{"formula": "In₄Te₂SeS", "sg": "P3m1, #156", "case": "uniaxial [112̄0] strain of -0.5%", "xc": "PBE+D3(BJ)", "lattice constant a [Å]": 4.144, "lattice constant c [Å]": 16.75, "density [g/cm³]": 5.522, "mean distance to the nearest neighbour [Å]": 2.713, "shortest distance from Te to its first shell of neighbours [Å]": 2.808, "longest distance from Te to its first shell of neighbours [Å]": 2.812}
{"formula": "CrWN₂", "sg": "P3̄m1, #164", "xc": "DFT (PBEsol)", "net moment [μB per atom]": 0.00}
{"formula": "Co₃RuSi₄", "sg": "R3, #146", "case": "+1% (0001) biaxial strain", "xc": "DFT (PBE)", "net moment [μB per atom]": 0.12}
{"formula": "Ga₃In₃N₄Sb₂", "sg": "P3m1, #156", "xc": "DFT (PBEsol)", "energy of formation [eV per atom]": -0.03}
{"formula": "CdSiSb₂", "sg": "P4/mmm, #123", "case": "cell parameters taken from ZnSiSb₂", "xc": "DFT (PBE)", "remark": "doubtful", "mean Fermi velocity [10⁵ m/s]": 9.294}
{"formula": "Ni₆VNb", "sg": "C2/m, #12", "case": "uniaxial [001] strain of +1%", "xc": "MACE-MPA-0 (machine-learned potential)", "volume [Å³ per atom]": 12.0}
{"formula": "Sn₂ZnMgO₆", "sg": "R3, #146", "case": "(0001)-plane biaxial strain: +2.4%, cell clamped out of plane", "xc": "MACE-MPA-0 (machine-learned potential)", "energy relative to the unstrained cell [meV/atom]": 15.66, "mean in-plane stress, positive in tension [GPa]": 8.377}
{"formula": "Ga₃In₅Ni₄", "sg": "P4̄3m, #215", "case": "cell parameters taken from Pt₄In₅Ga₃", "xc": "DFT-LDA", "remark": "doubtful", "density of states within about 0.4 eV of the Fermi level [states/eV per atom]": 0.504}
{"formula": "ZrTiSi2", "sg": "P2/m", "case": "on the lattice of ZrTiGe2", "xc": "optB86b-vdW", "density of states within about 0.2 eV of the Fermi level [states/eV per atom]": 0.605}
{"formula": "Zn₅CdS₄Se₂", "sg": "P3m1, #156", "xc": "DFT (PBE)", "hole mass (harmonic mean over directions) [m_e]": 0.342, "shear modulus (Hill average) [GPa]": 27.22, "Young's modulus (Hill average) [GPa]": 71.27, "elastic constant C11 [GPa]": 99.84, "elastic constant C12 [GPa]": 46.36}
{"formula": "VTa₂P₃", "sg": "P6̄, #174", "xc": "vdW-DF-cx", "remark": "without LO-TO splitting", "top optical phonon [cm⁻¹]": 424}
{"formula": "scandium oxysulfide (Sc₂O₂S)", "sg": "I4/mmm, #139", "xc": "RPBE", "hole mass (harmonic mean over directions) [m_e]": 0.658, "elastic constant C11 [GPa]": 220.9, "elastic constant C12 [GPa]": 54.20, "elastic constant C13 [GPa]": 31.71, "elastic constant C33 [GPa]": 180.3}
{"formula": "SnZrHf₂O₈", "sg": "P1, #1", "case": "uniaxial [001] strain of +2.4%", "xc": "r2SCAN meta-GGA", "theoretical band gap [eV]": 4.32}
{"formula": "ZrGeSi2O8", "sg": "Imm2", "xc": "DFT (PBEsol)", "density [g/cm³]": 5.042, "mean distance to the nearest neighbour [Å]": 1.813, "lattice constant a [Å]": 6.155, "lattice constant b [Å]": 6.402, "lattice constant c [Å]": 5.818, "mean distance from the Zr site to its 6 nearest neighbours [Å]": 2.035}
{"formula": "TiCsSSe", "sg": "Pmm2, #25", "xc": "DFT-LDA", "volume [Å³ per atom]": 31.1}
{"formula": "In₂Ba₃O₃S₃", "sg": "Imm2, #44", "xc": "r2SCAN meta-GGA", "volume [Å³ per atom]": 23.5}
{"formula": "TlInBi2F8", "sg": "Cm", "xc": "DFT-LDA", "theoretical smallest direct gap [eV]": 3.454}
{"formula": "CuAu-ordered GaInSb₂", "sg": "P4̄m2, #115", "case": "uniaxial strain ∥ [110]: +2%, transverse dimensions constant", "xc": "DFT (PBEsol)", "lowest optical phonon at the zone centre (negative if imaginary) [cm⁻¹]": 43.12}
{"formula": "L10 FeNi", "sg": "P4/mmm", "case": "-3% uniaxial strain along [110], other dimensions held", "xc": "r2SCAN meta-GGA", "density of states within about 0.2 eV of the Fermi level [states/eV per atom]": 0.558, "mean Fermi velocity [10⁵ m/s]": 5.489, "spin polarisation near the Fermi level [%]": -52.44, "largest spin moment on one atom [μB]": 2.894, "energy relative to the unstrained cell [meV/atom]": 7.301, "uniaxial stress, positive in tension [GPa]": -7.877, "experiment": "unstrained FeNi (alloy, Fm-3m): ordered moment = 2.6 μB (for Fe, neutron diffuse scattering)"}
{"formula": "NbAlSr₃O₇", "sg": "I4mm, #107", "case": "+0.5% (001) biaxial strain", "xc": "DFT (PBE)", "theoretical band gap [eV]": 0.21}
{"formula": "BiSb", "sg": "R3m", "xc": "PW91", "lowest optical phonon at the zone centre (negative if imaginary) [cm⁻¹]": 91.42}
{"formula": "C7Si5", "sg": "Cm", "xc": "AM05", "density of states within about 0.4 eV of the Fermi level [states/eV per atom]": 0.087}
{"formula": "Ca₃SbPO₈", "sg": "R3m, #160", "case": "cell parameters taken from Ca₃AsPO₈", "xc": "DFT (PBEsol)", "theoretical smallest direct gap [eV]": 3.363}
{"formula": "In2GaBAs4", "sg": "I-4", "xc": "HSE06@PBE", "theoretical smallest direct gap [eV]": 1.138}
{"formula": "NbRuSr₂O₆", "sg": "P4/mmm, #123", "case": "-3% (001) biaxial strain", "xc": "DFT (PBE)", "lattice constant a [Å]": 3.911, "lattice constant c [Å]": 8.098, "density [g/cm³]": 6.236, "mean distance to the nearest neighbour [Å]": 2.106, "shortest distance from Ru to its first shell of neighbours [Å]": 1.956, "longest distance from Ru to its first shell of neighbours [Å]": 2.063}
{"formula": "Sc₂Lu₂Si₃", "sg": "P6̄m2, #187", "case": "under an applied pressure of 2 GPa", "xc": "DFT (PBEsol)", "density of states within about 0.2 eV of the Fermi level [states/eV per atom]": 0.714}
{"formula": "Zn₆SSe₃Te₂", "sg": "P3m1, #156", "xc": "DFT (PBE)", "mean electron mass [electron masses]": 0.08}
{"formula": "AgKH₂O₂", "sg": "Amm2, #38", "case": "under an applied pressure of 6 GPa", "xc": "rSCAN", "theoretical smallest direct gap [eV]": 1.148}
{"formula": "zinc-blende ZnSe", "sg": "F4̄3m, #216", "case": "-2.25% (110) biaxial strain", "xc": "Stillinger-Weber (force field)", "energy relative to the unstrained cell [meV/atom]": 7.905, "mean in-plane stress, positive in tension [GPa]": -2.572}
{"formula": "fluorite-type CuAl₂", "sg": "Fm3̄m, #225", "case": "-2% (001) biaxial strain", "xc": "DFT (PBEsol)", "volume [Å³ per atom]": 15.2, "experiment": "unstrained CuAl2 (I4/mcm): volume = 14.96 Å³/atom (diffraction)"}
{"formula": "Ga₂YLaO₆", "sg": "R32, #155", "case": "under an applied pressure of 10 GPa", "xc": "DFT-LDA", "hole mass (harmonic mean over directions) [m_e]": 1.555}
{"formula": "24R-zinc sulfide", "sg": "R3m, #160", "case": "uniaxial strain ∥ [0001]: +2%, transverse dimensions constant", "xc": "DFT (PBEsol)", "mean distance to the nearest neighbour [Å]": 2.333, "shortest distance from S to its first shell of neighbours [Å]": 2.332, "longest distance from S to its first shell of neighbours [Å]": 2.350}